Task: estimate the revTPSS result for ZrW2O8 (space group P213).
Answer: a 9.262 Å
When it is measured, a = 9.155 Å (diffraction).

Q: What does GGA-PBEsol give for indium phosphide (InP)?
A: The a is 5.877 Å.
Measurements on InP (F-43m) find a = 5.9 Å (zincblende, 298 K).

Task: estimate the GGA-PBEsol result for cubic diamond (carbon) (at the r²SCAN equilibrium geometry) (remark: on the structure from r²SCAN, of the electrons alone, at long wavelengths).
Answer: optical index n 2.42 and refractive index anisotropy (Δn) 0.000
Experiment gives it a refractive index of 2.42 (diamond, average index). Experiment gives C (graphite, P63/mmc) a size of the birefringence of 0.5 (single crystal).

Task: estimate the revPBE result for L12 In3Tm.
Answer: a 4.666 Å
When it is measured, a = 4.549 Å (diffraction).

Task: estimate the r²SCAN result for BaCuFTe (space group P4/nmm).
Answer: formation energy per atom -2.1 eV atom⁻¹

Task: estimate the RPBE result for post-perovskite CaO3Pt.
Answer: a 3.209 Å, unit-cell parameter b 10.114 Å and c lattice constant 7.494 Å
In the lab, it shows a = 3.126, b = 9.92, c = 7.351 Å (diffraction, on the paper's own axes).

Task: estimate the PBE0 result for Cs2HfF6 (space group P-3m1).
Answer: formation energy per atom -3.6 eV atom⁻¹

Q: What does r2SCAN0 give for tetraindium triselenide (In4Se3) (space group Pnnm)?
A: The calculated minimum vertical gap between the valence and conduction bands is 1.69 eV.
In the lab, it shows a band gap of 0.65 eV.

Q: What does LAK give for Heusler Ru2SnTi?
A: The calculated minimum vertical gap between the valence and conduction bands is 0.38 eV.

Task: estimate the BLYP result for sodium borohydride (NaBH4) (space group P42/nmc).
Answer: a 4.436 Å and c lattice constant 5.937 Å
Experiment gives it a = 4.332 Å (low-temperature tetragonal, below 190 K, X-ray diffraction).

Task: estimate the BLYP result for C1b MnNiSb.
Answer: magnetic moment per atom 1.3 μ_B/atom
Measurements on it find a saturation moment per atom of 1.317 μB (half-Heusler, MgAgAs-type C1b, single crystal, 2 K, SQUID-VSM magnetometry).

Task: estimate the BLYP result for hexagonal rhenium diboride (space group P63/mmc).
Answer: longitudinal sound speed 7.26 km s⁻¹, S-wave velocity VS 4.52 km s⁻¹ and Debye temperature TD 697 K
Experimentally, it has a Debye temperature of 731 K (hexagonal ReB2 type, 295 K, from elastic constants, resonant ultrasound spectroscopy).

Task: estimate the r2SCAN0 result for PRbSe6 (space group Pca21).
Answer: calculated minimum vertical gap between the valence and conduction bands 3.68 eV

Q: What does rev-vdW-DF2 give for pentatitanium trisilicide (Ti5Si3) (space group P63/mcm)?
A: The cell volume per atom is 15 Å^3/atom.
When Ti5Si3 (P63/mcm) is measured, the volume is 15.57 Å³/atom (diffraction).

Q: What does HSE give for B2 cesium iodide?
A: The a is 4.641 Å.
In the lab, it shows a = 4.56 Å (CsCl type).

Task: estimate the GGA-PBE result for thallium tetrathiophosphate (Tl3PS4) (space group Pnma).
Answer: cell volume per atom 29 Å^3/atom
Experiment gives it a volume of 26.53 Å³/atom (diffraction).

Task: estimate the SCAN result for MgAl2O4 spinel (space group Fd-3m).
Answer: a 8.063 Å
Experimentally, it has a = 8.08 Å (fcc, 298 K).

Q: What does r2SCAN+D3 give for ilmenite nickel titanate (remark: in its own antiferromagnetic order)?
A: The magnetic moment per atom is 0.0 μ_B/atom.
In experiments on it, the saturation moment per atom is 0.446 μB (in a saturating field, 1.5 K, pulsed-field magnetisation).

Task: estimate the revTPSS result for neodymium(III) telluride (Nd2Te3) (space group Pnma).
Answer: formation energy per atom -1.6 eV atom⁻¹
Experiment gives Nd2Te3 (phase not stated) a formation enthalpy of -190 kcal/mol (298 K).

Q: What does vdW-DF3-opt2 give for Cu2O2Pb (space group C2/c)?
A: The cell volume per atom is 15 Å^3/atom.
In experiments on it, the volume is 15.08 Å³/atom (diffraction).

Q: What does revTPSS give for rock-salt hafnium nitride?
A: The K0 is 286 GPa.
Experimentally, it has a bulk modulus of 260 GPa.

Task: estimate the rVV10 result for 3R-ZrCl2 (space group R3m).
Answer: cell volume per atom 22 Å^3/atom
When it is measured, the volume is 21.33 Å³/atom (diffraction).

Task: estimate the r2SCAN+D3 result for BiGdPd (space group F-43m).
Answer: spin magnetic moment of Gd 7.07 Bohr magnetons

Task: estimate the BLYP result for AuGeY (space group P63mc).
Answer: a 4.536 Å and c lattice constant 7.592 Å
Experimentally, it has a = 4.41, c = 7.309 Å (diffraction).